DFT results

crystal, space group, system, method, remark, electron affinity (EA) [eV], experiment
GeSb2Se4, R3m, "isolated sheet, 1L nanosheet", rev-vdW-DF2, doubtful, 5.0, -
HfZrS4, C2/m, "sheet, 2 layers", HSE06@PBE, -, 4.8, -
clausthalite (lead(II) selenide), -, "(001) surface plane, 15.3 Å thick film", PBE, -, 3.7, PbSe (Fm-3m): electron affinity = 4.2 eV
monoclinic gallium sesquisulfide, -, "(010) surface plane, 13.1 Å thick film", PBEsol, -, 4.5, -
Si2N2O, Cmc21, "(010) surface, 11.1 Å film", PBEsol, -, 3.5, -
α-tin(II) selenide, Pnma, "isolated sheet, 1L nanosheet", PBEsol, -, 3.5, "SnSe (orthorhombic (GeS-type, Pnma)): electron affinity = 4.03 eV ((100) face, photoemission plus optical absorption)"
Si2CGe, R3m, "(11-20) surface, 3.4 Å film", r2SCAN, -, 4.2, -
MoSSe, P63mc, "sheet, 2 layers", PBE+D3(BJ), doubtful, 3.6, -